HfSi$_5$C$_6$ [Pm] / PBE / density: 4.753 g/cm3 / mean nearest-neighbour (NN) spacing: 1.913 Å / cell length a: 5.493 Å / unit-cell parameter b: 3.166 Å / unit-cell parameter c: 7.856 Å / β (conventional cell): 90.33 degrees
KYSn$_2$O$_6$ [I$\bar{4}$2m] / PBEsol / density: 5.992 g/cm3 / mean nearest-neighbour (NN) spacing: 2.151 Å / cell length a: 5.570 Å / unit-cell parameter c: 8.245 Å / average of the 12 shortest interatomic distances from the K site: 2.869 Å
ZrHf$_3$Si$_4$ [Pmmm] / PBEsol / density: 8.961 g/cm3 / mean nearest-neighbour (NN) spacing: 2.713 Å / cell length a: 3.860 Å / unit-cell parameter b: 4.640 Å / unit-cell parameter c: 7.646 Å / mean distance between the Hf site and its first-shell neighbors: 2.906 Å
zinc-blende GaP [F-43m] / LDA / density: 4.256 g/cm3 / mean nearest-neighbour (NN) spacing: 2.337 Å / cell length a: 5.397 Å / average of the 4 shortest interatomic distances from the Ga site: 2.337 Å; vs lab value: density = 4.138 g/cm³ (cubic, 300 K), a = 5.451 Å (cubic, 300 K)
Ca$_2$TeSeO$_6$ [Pm] / PBEsol / density: 4.477 g/cm3 / mean nearest-neighbour (NN) spacing: 1.943 Å / cell length a: 4.147 Å / unit-cell parameter b: 5.509 Å / unit-cell parameter c: 6.505 Å / β (conventional cell): 107.2 degrees
GeAs$_2$S$_2$Te$_2$ [Cm] / r2SCAN / density: 4.584 g/cm3 / mean nearest-neighbour (NN) spacing: 2.407 Å / cell length a: 13.68 Å / unit-cell parameter b: 5.562 Å / unit-cell parameter c: 11.59 Å / β (conventional cell): 117.1 degrees
CaPb$_3$S$_2$Se$_2$ [R$\bar{3}$m] / PBEsol / density: 6.963 g/cm3 / mean nearest-neighbour (NN) spacing: 2.949 Å / cell length a: 4.202 Å / unit-cell parameter c: 41.35 Å / average of the 6 shortest interatomic distances from the Ca site: 2.941 Å
chalcopyrite CdSnP$_2$ / PBEsol / density: 4.857 g/cm3 / mean nearest-neighbour (NN) spacing: 2.528 Å / cell length a: 5.887 Å / unit-cell parameter c: 11.57 Å / average of the 4 shortest interatomic distances from the Cd site: 2.547 Å; vs lab value: density = 4.853 g/cm³ (chalcopyrite, X-ray), a = 5.901, c = 11.514 Å (chalcopyrite, 298 K)
Ru$_2$GeSi [Pmn2$_1$] / PBEsol / density: 9.058 g/cm3 / mean nearest-neighbour (NN) spacing: 2.455 Å / cell length a: 2.974 Å / unit-cell parameter b: 5.862 Å / unit-cell parameter c: 6.370 Å / average of the 10 shortest interatomic distances from the Ru site: 2.658 Å
Cu$_2$TaNbO$_6$ [R3] / PBE / density: 7.289 g/cm3 / mean nearest-neighbour (NN) spacing: 1.985 Å / cell length a: 5.225 Å / unit-cell parameter c: 14.37 Å / average of the 6 shortest interatomic distances from the Cu site: 2.448 Å
TiMoNb$_3$Ru$_5$ [Pm] / PBE / density: 9.936 g/cm3 / mean nearest-neighbour (NN) spacing: 2.630 Å / cell length a: 6.906 Å / unit-cell parameter b: 3.042 Å / unit-cell parameter c: 7.421 Å / β (conventional cell): 95.81 degrees
Mg$_2$GeSnO$_6$ [R3] / r2SCAN / density: 5.333 g/cm3 / mean nearest-neighbour (NN) spacing: 1.950 Å / cell length a: 5.115 Å / unit-cell parameter c: 13.85 Å / average of the 6 shortest interatomic distances from the Sn site: 2.068 Å
CsCNSe [Pnma] / PBEsol / density: 3.645 g/cm3 / mean nearest-neighbour (NN) spacing: 1.832 Å / cell length a: 8.084 Å / unit-cell parameter b: 6.367 Å / unit-cell parameter c: 8.423 Å / mean distance between the Se site and its first-shell neighbors: 1.790 Å; vs lab value: a = 8.119, b = 6.339, c = 8.481 Å (single crystal, single-crystal X-ray diffraction, on the paper's own axes)
GdAgPb [P6$_3$/mmc] / PBE / density: 10.23 g/cm3 / mean nearest-neighbour (NN) spacing: 3.023 Å / cell length a: 4.929 Å / unit-cell parameter c: 7.286 Å / average of the 3 shortest interatomic distances from the Ag site: 2.846 Å
PbSrZr2O6 [Amm2] / PBE / density: 6.471 g/cm3 / mean nearest-neighbour (NN) spacing: 2.135 Å / cell length a: 8.327 Å / unit-cell parameter b: 5.888 Å / unit-cell parameter c: 6.001 Å / average of the 12 shortest interatomic distances from the Pb site: 3.004 Å
cinnabar HgTe / PBE+D3(BJ) / density: 9.035 g/cm3 / mean nearest-neighbour (NN) spacing: 2.756 Å / cell length a: 4.511 Å / unit-cell parameter c: 10.27 Å / average of the 2 shortest interatomic distances from the Te site: 2.756 Å; vs lab value: HgTe (F-43m): density = 8.17 g/cm³
AuTlCl$_4$ [C2/m] / PBE+D3(BJ) / density: 5.648 g/cm3 / mean nearest-neighbour (NN) spacing: 2.645 Å / cell length a: 11.66 Å / unit-cell parameter b: 3.917 Å / unit-cell parameter c: 7.068 Å / β (conventional cell): 98.32 degrees
hexagonal diamond Sn [P63/mmc] / LDA / density: 5.824 g/cm3 / mean nearest-neighbour (NN) spacing: 2.798 Å / cell length a: 4.566 Å / unit-cell parameter c: 7.500 Å / average of the 4 shortest interatomic distances from the Sn site: 2.801 Å; vs lab value: Sn (white tin, I41/amd): density = 7.3 g/cm³ (293 K)
Sn3TiS2Se6 [P-3m1] / PBE+D3(BJ) / density: 5.500 g/cm3 / mean nearest-neighbour (NN) spacing: 2.647 Å / cell length a: 3.720 Å / unit-cell parameter c: 23.72 Å / average of the 6 shortest interatomic distances from the Ti site: 2.595 Å
Mo5Co3Pt2 [P4/mmm] / PBE / density: 12.49 g/cm3 / mean nearest-neighbour (NN) spacing: 2.629 Å / cell length a: 2.684 Å / unit-cell parameter c: 19.32 Å / mean distance between the Mo site and its first-shell neighbors: 2.739 Å
ZrSn4S8Se2 [P3m1] / PBE+D3(BJ) / density: 4.723 g/cm3 / mean nearest-neighbour (NN) spacing: 2.600 Å / cell length a: 3.695 Å / unit-cell parameter c: 29.16 Å / average of the 6 shortest interatomic distances from the Zr site: 2.570 Å
K$_2$CoPtF$_6$ [P4/mmm] / PBEsol / density: 5.050 g/cm3 / mean nearest-neighbour (NN) spacing: 2.194 Å
ZrPtGe$_2$ [Pmc2$_1$] / PBEsol / density: 10.20 g/cm3 / mean nearest-neighbour (NN) spacing: 2.604 Å / cell length a: 3.184 Å / unit-cell parameter b: 6.824 Å / unit-cell parameter c: 6.466 Å / average of the 6 shortest interatomic distances from the Pt site: 2.598 Å
NaLiS$_2$ [P$\bar{6}$m2] / PBE / density: 1.974 g/cm3 / mean nearest-neighbour (NN) spacing: 2.472 Å / cell length a: 4.269 Å / unit-cell parameter c: 20.05 Å
Co7Cu3 [P3m1] / PBE / density: 8.926 g/cm3 / mean nearest-neighbour (NN) spacing: 2.459 Å / cell length a: 2.501 Å / unit-cell parameter c: 20.72 Å / average of the 12 shortest interatomic distances from the Cu site: 2.538 Å
In3GaSb2As2 [P3m1] / PBEsol / density: 5.591 g/cm3 / mean nearest-neighbour (NN) spacing: 2.643 Å / cell length a: 4.376 Å / unit-cell parameter c: 14.46 Å / average of the 4 shortest interatomic distances from the Sb site: 2.771 Å
FeCoSb$_4$ [P2/m] / PBEsol / density: 8.542 g/cm3 / mean nearest-neighbour (NN) spacing: 2.526 Å / cell length a: 5.681 Å / unit-cell parameter b: 3.221 Å / unit-cell parameter c: 6.394 Å / β (conventional cell): 90.15 degrees
Hf2S3Te [P3m1] / PBE+D3(BJ) / density: 6.983 g/cm3 / mean nearest-neighbour (NN) spacing: 2.609 Å / cell length a: 3.557 Å / unit-cell parameter c: 12.61 Å / average of the 6 shortest interatomic distances from the Hf site: 2.645 Å
Li$_2$Ca$_2$PAs [Pmm2] / PBE / density: 2.652 g/cm3 / mean nearest-neighbour (NN) spacing: 2.657 Å / cell length a: 4.059 Å / unit-cell parameter b: 4.221 Å / unit-cell parameter c: 7.306 Å / average of the 12 shortest interatomic distances from the Ca site: 3.171 Å
spinel CdIn$_2$O$_4$, -2% biaxial strain in the (110) plane / PBE / density: 6.807 g/cm3 / mean nearest-neighbour (NN) spacing: 2.194 Å / minimum first-shell distance around In: 2.190 Å / longest In–neighbour distance in the first coordination sphere: 2.214 Å / strain perpendicular to the (110) plane: 1.976 %; vs lab value: unstrained CdIn2O4 (spinel, Fd-3m): density = 6.92 g/cm³ (powder)
AsNbO$_4$ [Cmmm] / PBEsol / density: 5.408 g/cm3 / mean nearest-neighbour (NN) spacing: 1.999 Å / cell length a: 6.708 Å / unit-cell parameter b: 6.846 Å / unit-cell parameter c: 3.100 Å / average of the 6 shortest interatomic distances from the As site: 2.101 Å
LaGaSe$_3$ [Pm$\bar{3}$m] / PBE / density: 5.905 g/cm3 / mean nearest-neighbour (NN) spacing: 2.709 Å / cell length a: 5.004 Å / smallest separation between any gallium atom and another atom: 2.502 Å